Calculated properties

orthorhombic Pt3Pd13 (Amm2), Zn_Pd defect (site 2 of 7), 1 out of 26; HSE06 hybrid DFT; density of electronic states g(E) within roughly 0.4 eV on either side of the Fermi level: 1.046 states/eV per atom
monoclinic Ni3Si4 (C2/m), (010) surface, thickness t = 9.0 Å; MS1; workfunction: 4.9 eV
tetragonal Sr2Ir3AgSn4 (P-4m2), V_Sn^{0} defect (site 2 of 3), 30-atom supercell; HSE06 hybrid DFT; density of electronic states g(E) within roughly 0.4 eV on either side of the Fermi level: 0.503 states/eV per atom
monoclinic InCuGa2O4 (C2/m), V_Cu^{0} defect, relative to the pure elements, supercell of 32 atoms; PET-OMAD-S (machine-learned potential); formation energy: 0.2 eV
trigonal Ta2Nb3C2N3 (P3m1), V_N^{0} defect (site 2 of 3), 40-atom supercell; r2SCAN meta-GGA; density of electronic states g(E) within roughly 0.4 eV on either side of the Fermi level: 0.411 states/eV per atom
rhombohedral scandium(II) oxide (R-3m), Ta_Sc defect (6-fold site), x_Ta = 12.5%; HSE06 hybrid DFT; calculated width of the largest electronic gap close to EF: 0.230 eV; calculated HOMO-LUMO gap: 0.230 eV
tetragonal AuCuIn4 (P4/mmm); MACE-MPA-0 (machine-learned potential); formation energy per atom: -0.1 eV per atom
Ti5Nb3CN7 (Cm), W substituting for Nb (site 2 of 2), 1 in 6; TM (remark: doubtful: it includes the strain energy of another functional's geometry); substitution energy E_sub: 2.0 eV
YZnGe (P63/mmc), In substituting for Zn, 25% In; DFT (PBEsol); density of electronic states g(E) within roughly 0.4 eV on either side of the Fermi level: 0.321 states/eV per atom
rhombohedral Fe6ZrGe4 (R-3m); PET-OMat-S (machine-learned potential) (remark: not the ground state); C44: 33.83 GPa; νH: 0.304; polycrystalline longitudinal sound velocity: 5.182 km s⁻¹; polycrystalline shear wave velocity: 2.749 km s⁻¹; elastic Debye temperature θD: 383.6 K
rhombohedral MgSc2Hf (R-3m), (10-10) surface, thickness t = 3.7 Å; HSE12; calculated VBM–CBM gap: 0.0 eV
cubic Zr4Co7Ge6 (Im-3m), In_Zr defect, 1 out of 8; DFT (PBEsol); substitution energy E_sub: 2.8 eV
cubic IrIn2 (Fm-3m), (110) surface, thickness t = 6.7 Å; HSE06 hybrid DFT; workfunction: 4.4 eV
Hf4ZrCo5 (P4/mmm), (101) surface, 9.2 Å film; HSE06 hybrid DFT (remark: doubtful: it includes the strain energy of another functional's geometry); E_surf: 2.6 J m⁻²
cubic RuNi7 (Fm-3m); PBEsol+DMFT; maximum long-time d-shell magnetic moment in the paramagnetic phase: 0.435 Bohr magnetons; max. d-shell μ_inst: 1.590 Bohr magnetons
orthorhombic platinum monosilicide (Pnma), (110) surface, thickness t = 7.6 Å; DFT (PBEsol); calculated VBM–CBM gap: 0.0 eV [measured: bulk PtSi (B31, Pnma): band gap = 0 eV (a metal, no gap)]
tetragonal ScTiNi4Al2 (P4/mmm), W_Ti defect, 1 out of 4; PET-OMat-S (machine-learned potential); substitution energy E_sub: 1.4 eV
rhombohedral RhPt3Pd3 (R-3), (10-11) surface, thickness t = 11.4 Å; r2SCAN meta-GGA; E_surf: 2.2 J m⁻²
MgCdSSe (Pm), (010) surface, 14.6 Å film; r2SCAN meta-GGA; ionisation energy: 6.3 eV
K2HOCl (P21/m), (100) surface, 12.1 Å film; r2SCAN meta-GGA; ionisation energy: 4.7 eV
hexagonal NbMnAs (P-62m); r2SCAN meta-GGA (remark: not the ground state; doubtful); Hill shear modulus: 63.55 GPa; isotropic Young's modulus in the Voigt–Reuss–Hill (VRH) scheme: 165.0 GPa; C11: 194.6 GPa; C12: 73.11 GPa; C13: 124.1 GPa; C33: 221.3 GPa
ScZr2Rh4Zn (R-3m); N12; density of electronic states g(E) within roughly 0.4 eV on either side of the Fermi level: 0.595 states/eV per atom
hexagonal MoCr2 (P6_3/mmc), (10-10) surface, thickness t = 8.2 Å; r2SCAN meta-GGA; calculated VBM–CBM gap: 0.0 eV
ThSi2-type yttrium disilicide (I4_1/amd), (110) surface, thickness t = 11.1 Å; DFT (PBEsol); density of electronic states g(E) within roughly 0.2 eV on either side of the Fermi level: 0.479 states/eV per atom
K2MnI5Cl (I4mm); r2SCAN meta-GGA; V/N: 37 Å^3/atom
rhombohedral MnHgTe2 (R-3m), (11-20) surface, thickness t = 7.6 Å; HSE06 hybrid DFT (remark: doubtful: it includes the strain energy of another functional's geometry); E_surf: 0.2 J m⁻²
tetragonal Ga4SiGeSe2 (I-4); M06-SX; V/N: 23 Å^3/atom
chalcopyrite silver gallium ditelluride; DSH; calculated width of the largest electronic gap close to EF: 1.484 eV; calculated HOMO-LUMO gap: 1.484 eV [measured: band gap = 1.32 eV]
InTe (R-3m), sheet, 1 layer; HSEsol; electron band mass: 0.14 m_0
orthorhombic PbSn2Te3 (Immm), (010) surface, thickness t = 15.9 Å; DFT (PBEsol); E_surf: 0.2 J m⁻²
Ba3AuAg3 (C2/m); r2SCAN meta-GGA; unit-cell edge length a: 12.18 angstrom; unit cell dimension b: 4.735 angstrom; lattice parameter c: 17.24 angstrom; ρ: 6.641 g/cc; ⟨dNN⟩: 3.096 angstrom; angle β between the conventional lattice vectors a and c: 110.2 degrees
orthorhombic IrCo5Al2 (Amm2), Al_Ir^{0} defect, 32-atom supercell; r2SCAN meta-GGA; average displacement of first-nearest-neighbor atoms away from the defect site: -0.017 angstrom; maximum host-atom displacement Δr_max: 0.114 angstrom